Compound  Space group  System  Method  Result  measured
GdOF  R-3m  -  a learned potential, on slabs that it relaxed and DFT didn't  weighted surface energy ⟨γ⟩ from the Wulff construction (slabs optimised with an ML potential, not with DFT) 0.77 J/m²; Wulff area fraction of the main facet family from slabs relaxed with a machine-learning potential but not with DFT 60 %; flatness of the Wulff polyhedron based on surface slabs relaxed only with a machine-learned force field 1.5; equilibrium morphology elongation (slabs optimised with an ML potential, not with DFT) 1; Wulff particle sphericity Ψ (surface slabs relaxed by a machine-learning force field, not DFT) 0.82  -
InBS3  Cc  -  r2SCAN  total magnetic moment per atom 0.0 Bohr magnetons per atom  -
Cu13Sc2Ba2  #164  -  r2SCAN  average volume per atom 20 Å³/atom  -
Cl–Si(O)(O)–S–Si–OH dimer under −1.2% strain  -  -  r2SCAN ΔSCF with a full core hole  shift of the oxygen 1s core level -0.12 eV; Si 2p core-level shift of the right atom 1.35 eV  -
LiMg2Si  Fm-3m  -  PBE  E_f 0.0 eV/atom  -
Si–O–Si(O)(O) dimer capped with H2N (left) and CH3 (right) at +0.5% applied strain  -  -  PBE  strain and steric energy penalty 0.49 eV per dimer; ionization energy E_I 3.89 eV  -
CrLa2H6  #225  -  r2SCAN  total magnetic moment per atom 0.0 Bohr magnetons per atom  -
magnesium gallium selenide  #121  -  HSE06+D3  calculated minimum vertical gap between the valence and conduction bands 2.28 eV; mass per unit volume 4.73 g/cm^3; energy relative to competing phases 22 meV/atom  MgGa2Se4 (defect chalcopyrite-like, tetragonal, I-4): band gap 2.96 eV (powder, 300 K, UV-Vis-NIR diffuse reflectance)
Sn2Au2Cs  #12  (100) slab  r2SCAN  work function 1.7 eV  -
antiperovskite Ba3SnO  Pm-3m  -  r2SCAN+rVV10  average volume per atom 32 Å³/atom  volume 32.34 Å³/atom (diffraction)
rocksalt barium monoselenide  #225  -  the study of doping limits (r2SCAN+rVV10, against HSE06's band edges)  p-type doping limit relative to the valence band maximum -0.48 eV; n-type doping limit below the conduction band minimum -1.68 eV; larger of the doping-limit offsets E_C − E_lim(n) and E_lim(p) − E_V -0.48 eV  -
Ir2Mo4Ba3P6  #139  -  PBE  calculated E_gap 0.0 eV  -
Th2CTeSe  #156  (11-21) slab  r2SCAN+D4  surface energy 0.2 J/m²  -
Si: silicon with 1 Al, 1 Si and 1 H added, in charge state +2, structure 9f186e  -  -  Ours   (PBEsol)  ΔE vs. initial structure 0.75 eV  -
Ni2TiAl  Fm-3m  -  r2SCAN  mass per unit volume 6.39 g/cm^3; energy relative to competing phases -53 meV/atom; cohesive energy per atom 5.03 eV/atom; total density of states (TDOS) at E_F 0.83 per eV per atom  density 6.38 g/cm³ (DO3)
ScNi  Pm-3m  (211) surface, no spin  r2SCAN  work function 3.3 eV  -
CuTmGe  #186  (10-12) slab  r2SCAN  ΔE_ads of undissociated CH4 at the r²SCAN level -0.24 eV  -
Tl2Zr3N2  #186  (0001) slab  r2SCAN+rVV10  surface energy 0.6 J/m²  -
Be2Pt3La  #191  -  PBE  average volume per atom 16 Å³/atom  -
LiHg2InTe4  I-42m  -  r2SCAN with spin-orbit coupling  split-off energy Δ_0 at the VBM in r²SCAN 0.804 eV; valence-band-edge spin splitting calculated with r²SCAN 1 meV; r2SCAN Rashba coefficient α_R at the valence band maximum 0.11 eV Å; conduction-band-edge spin splitting calculated with r²SCAN 0.000 meV; Rashba parameter at the conduction band minimum (r2SCAN) 0.03 eV Å  -
Ag Σ5(310) GB + 2C  -  -  VASP (PBEsol)  GB energy -1.72 J/m²; interface separation work (W_sep) 1.33 J/m²; excess free volume per unit boundary area 0.987 angstrom  -
WSe2: monolayer WSe2 with 2 O and 1 H added, and 1 Se removed, structure e1ad35  -  -  Ours   (PBEsol)  ΔE vs. initial structure 0.12 eV  -
Tl3SbO3  #147  -  r2SCAN+rVV10  average volume per atom 22 Å³/atom  -
ScIn2  I41/amd  -  r2SCAN  calculated E_gap 0.0 eV  -